DFT results

sodium copper fluoride (NaCuF3) (Pnma), (0 0 1) surface, film thickness 5.4 Å | HSE12s | largest on-site spin moment 0.868 Bohr magnetons
ordered CrTa0.5Nb0.5F6 (I4/mmm) | vdW-DF2 | largest on-site spin moment 3.094 Bohr magnetons
zinc manganese oxide (ZnMn3O7) (R-3) | r2SCAN (remark: not the ground state) | largest on-site spin moment 2.635 Bohr magnetons
potassium sodium chromium hydride (K2NaCrH6) (Fm-3m) | LDA | largest on-site spin moment 2.914 Bohr magnetons
CsRbVF2Br4 (I-4m2) | LDA+U | largest on-site spin moment 1.027 Bohr magnetons
vanadium tin platinum selenide (VSnPtSe6) (Cm) | HSEsol | largest on-site spin moment 1.810 Bohr magnetons
vanadium aluminum selenide (V4AlSe8) (F-43m), (0 0 1) surface, film thickness 5.0 Å | HSE06 (remark: doubtful: the cells may be in different spin or electronic states, so their differences needn't come from the stated change) | largest on-site spin moment 1.911 Bohr magnetons
BaUSi2O8 (Cmcm), neutral native O interstitial (O_i), 24-atom simulation cell | SCAN+rVV10 | largest on-site spin moment 1.064 Bohr magnetons
lanthanum cobalt nickel oxide (La2CoNiO5) (P-1) | HSE06 | largest on-site spin moment 2.606 Bohr magnetons
UPO4Cl (Cmcm) | PBEsol+SOC (remark: doubtful: differences from other cells or methods may come from unequal k-meshes, smearings or other settings) | largest on-site spin moment 1.616 Bohr magnetons | largest orbital moment magnitude on any atom 2.947 Bohr magnetons
Cu2CoBr4 (I-42m), (101) surface, 14.8 Å film | HSE06 | largest on-site spin moment 2.651 Bohr magnetons
intermetallic Co3Pd5Ni2 (P3m1), substitutional Rh on the Co site (Rh_Co) (site 2 of 3), dopant: Rh, 16.7% | HSE06 | largest on-site spin moment 2.316 Bohr magnetons
intermetallic MnCo3Ga2 (Cmmm), neutral Ga antisite on the Mn site (Ga_Mn), 24-atom simulation cell | HSE06 | largest on-site spin moment 3.777 Bohr magnetons
silver iron fluoride (AgFeF4) (Cmcm) | LDA (remark: not the ground state) | largest on-site spin moment 4.287 Bohr magnetons
SrPuO4 (R-3m) | HSE06 | largest on-site spin moment 2.436 Bohr magnetons
scheelite-type HoVO4 (0 0 1) surface, film thickness 5.5 Å | HSE06 | largest on-site spin moment 3.940 Bohr magnetons
ordered Ga0.75Al0.25P0.375As0.625 (Pm), neutral Al antisite on the P site (Al_P) (site 1 of 3), 32-atom simulation cell | LDA | largest on-site spin moment 0.000 Bohr magnetons
vanadium sulfide (V3S4) (C2/m), (0 1 0) surface, film thickness 4.8 Å | HSE06 (remark: not the ground state; doubtful) | largest on-site spin moment 2.259 Bohr magnetons
manganese nickel fluoride (MnNiF6) (R-3), (11-20) surface, film thickness 7.4 Å | HSE06 | largest on-site spin moment 2.740 Bohr magnetons
H4MnPO5F (P-1) | optB86b-vdW+U | largest on-site spin moment 4.671 Bohr magnetons
manganese nitride (Mn3N2) (I4/mmm) | HSE06 (remark: not the ground state) | largest on-site spin moment 3.129 Bohr magnetons [experiment: ordered moment = 3.4 μB (for Mn, 11 K, neutron powder diffraction)]
RhSeSO8 (Cm) | vdW-DF | largest on-site spin moment 0.487 Bohr magnetons
SmSeO3Cl (Pnma) | HISS | largest on-site spin moment 4.864 Bohr magnetons
blossite (Cu2V2O7), (0 1 0) surface, film thickness 5.1 Å | HISS (remark: not the ground state) | largest on-site spin moment 0.764 Bohr magnetons